According to r2SCAN, B20 NiSi [P213] (-2% biaxial strain in the (001) plane) has a volume per atom of 11.0 A^3/atom. In experiments on unstrained NiSi (Pnma), the volume is 12.15 Å³/atom (diffraction). At the LDA level, Hf3C2N [P-3m1] (remark: doubtful: it includes the strain energy of another functional's geometry) shows a ΔH_f of -1.44 eV atom⁻¹. At the PBEsol+D3 level, Cs2Na3LiAsP [Pm] shows a ΔH_f of -0.47 eV atom⁻¹. At the MGGAC level, anti-ThCr2Si2-type Er2BiO2 [I4/mmm] shows a DOS near E_F (about ±0.2 eV) of 0.148 states/eV per atom, a spin polarisation of the electronic states near the Fermi level of -24.96 % and a maximum spin magnetic moment on a single atom of 2.941 μ_B. According to HSE06, YPd2Al [P63/mmc] (+1.12% shear strain between [11-20] and [1-100]) has a lowest q = 0 optical phonon frequency ν_opt (minus sign if imaginary) of 73.25 1/cm. At the PET-OMat-S (machine-learned potential) level, BaCdCu [P-6m2] shows a B_0 of 32 GPa. At the r2SCAN level, Zr2TiSiO8 [Imm2] (remark: doubtful) shows an electron effective mass of 1.82 m_0. According to PET-OMat-S (machine-learned potential), BeCd3Te3S [Cm] has a polycrystalline shear modulus in the Voigt-Reuss-Hill approximation of 18.55 GPa, a VRH Young's modulus of 48.66 GPa, a polycrystalline Poisson's ratio ν (Hill average) of 0.312, a longitudinal wave velocity of the polycrystalline aggregate of 3.566 km/s, a polycrystalline shear wave velocity of 1.865 km/s and a θ_D^el of 200.8 K. According to HSE06, Mn4Rh4BiSb3 [P-43m] has a volume per atom of 19.5 A^3/atom. According to rev-vdW-DF2, Bi2S2Te [C2/m] (+1.5% uniaxial strain along [100], other dimensions held) has a lowest q = 0 optical phonon frequency ν_opt (minus sign if imaginary) of 44.65 1/cm. According to PBE0, CaO3 [Aea2] has a calculated E_g^dir of 5.384 eV. At the AM05 level, SrMoF6 [P312] shows a second-order elastic constant C44 of 16.38 GPa, a maximum spin magnetic moment on a single atom of 1.633 μ_B, a polycrystalline Poisson's ratio ν (Hill average) of 0.392, a longitudinal wave velocity of the polycrystalline aggregate of 3.258 km/s, a polycrystalline shear wave velocity of 1.374 km/s and a θ_D^el of 182.0 K. At the PBEsol level, BaLu2O4 [Fd-3m] shows a hole eff. mass (directional harmonic avg.) of 1.367 m_0, a polycrystalline shear modulus in the Voigt-Reuss-Hill approximation of 34.40 GPa, a VRH Young's modulus of 94.13 GPa, a second-order elastic constant C11 of 145.7 GPa and a second-order elastic constant C12 of 105.8 GPa. At the HLE16 level, CuPt-ordered Ga0.5Al0.5As [R3m] (under biaxial strain of +1.5% in the (0001) plane) shows a calculated E_g^dir of 0.944 eV. At the PET-OMAD-S (machine-learned potential) level, ZrHfO4 [I41/a] shows a B_0 of 182 GPa. According to PBEsol+DMFT, SrScNiAs2 [I-4m2] has a largest paramagnetic-state d-shell local moment at long times of 0.383 μ_B, a maximum short-time (τ = 0) d-shell moment of 1.039 μ_B and a QP mass enhancement of 1.927. According to HSE06, MgLu2HfO6 [R-3] has a ρ of 8.541 g cm⁻³, a mean NN distance of 2.108 angstrom, a length of lattice vector a of 5.554 angstrom, a lattice parameter c of 14.16 angstrom and a mean distance between the lutetium site and the 3 closest atoms of 2.175 angstrom. At the HISS level, Hf2MnPd [Fm-3m] shows a B_0 of 157 GPa. According to HSEsol, hexagonal iron germanide (-3.6% uniaxial deformation along [1-100]) has a calculated E_g of 0.00 eV. As measured, unstrained FeGe (hexagonal kagome (CoSn type), P6/mmm) has a band gap of 0 eV (metallic, no gap). At the WC level, magnesium gallate [R3m] shows a calculated E_g^dir of 2.536 eV. At the HSE06 level, TiNbRu3Al [Amm2] shows a volume per atom of 14.4 A^3/atom. According to r2SCAN, hcp rhodium has a B_0 of 281 GPa. Experiment gives Rh (Fm-3m) a bulk modulus of 269 GPa. At the r2SCAN level, KRb3Cl4F4 [Amm2] (+1.8% [001]/[100] shear strain) shows a calculated E_g^dir of 3.376 eV. According to PBEsol, InAl6N7 [R3m] has a second-order elastic constant C13 of 84.65 GPa, a second-order elastic constant C33 of 415.4 GPa, a second-order elastic constant C44 of 83.26 GPa, a polycrystalline Poisson's ratio ν (Hill average) of 0.271, a Vickers hardness predicted by an empirical model of 15.32 GPa and a longitudinal wave velocity of the polycrystalline aggregate of 8.997 km/s. According to r2SCAN, Pb2MgSnSe4 [P2/m] (+2.25% uniaxial deformation along [010]) has a strain energy of 2.620 meV/atom and a uniaxial stress (tension positive) of 1.389 GPa. At the optB86b-vdW level, Ca2Al3Ge [P-6m2] (remark: doubtful: it includes the strain energy of another functional's geometry) shows a ΔH_f of -0.36 eV atom⁻¹. At the r2SCAN level, ordered MgS0.5Se0.5 [P-4m2] shows a relative energy vs. the R-3m polymorph of 4.53 meV/atom. At the r2SCAN level, BaZrAg [P4/nmm] shows a ΔH_f of 0.13 eV atom⁻¹. At the PBEsol level, Pt5GaP [P4/mmm] (-4.5% uniaxial strain along [110]) shows a DOS near E_F (about ±0.2 eV) of 0.208 states/eV per atom, a strain energy of 37.65 meV/atom and a uniaxial stress (tension positive) of -19.18 GPa. According to r2SCAN, SrZn2Ge2 [C2/m] has a DOS near E_F (about ±0.2 eV) of 0.111 states/eV per atom and a mean ρ_0 × λ over crystal directions of 94.86 10⁻¹⁶ Ω m². At the HSE06 level, ordered Si0.5Ge0.5 [Pmma] (at a pressure of 1 GPa) shows a calculated E_g^dir of 1.177 eV. According to PET-MAD-S 1.6 (machine-learned potential), HfAlC2 [P4/mmm] (remark: without LO-TO splitting) has an ω_max(Γ) of 716 1/cm.